First-principles data

MACE-MPA-0 (machine-learned potential) gives ordered Cd0.5Zn0.5O (space group P3m1, No. 156) a volume of 14.6 Å³/atom.
PBEsol gives NiCdO4 (space group Imma, No. 74) (external pressure of 6 GPa) a volume of 12.5 Å³/atom.
WC predicts that MnSe (space group I-4m2, No. 119) has a volume of 23.0 Å³/atom. As measured, MnSe (P63mc) has a volume of 24.70 Å³/atom (diffraction).
r2SCAN predicts that NbW3Si8 (space group Immm) has a volume of 13.7 Å³/atom.